Computed values

Q: What does DFT-PBE give for orthorhombic HfTa2NbC4 (Cmmm) ([100] axis strained uniaxially by -1.5%)?
A: The longest Hf–neighbour distance in the first coordination sphere is 2.280 Å and the average Poisson strain is 0.361 %.

Task: estimate the DFT-PBEsol result for Ba2YNbO6 (Fm-3m) (+5.4% shear strain between [110] and [001]) (remark: doubtful; without LO-TO splitting).
Answer: highest phonon wavenumber at q = 0 (without LO–TO splitting) 804 1/cm
Experimentally, unstrained Ba2YNbO6 (Fm-3m) has a highest zone-centre phonon of 806 cm⁻¹ (powder, Raman).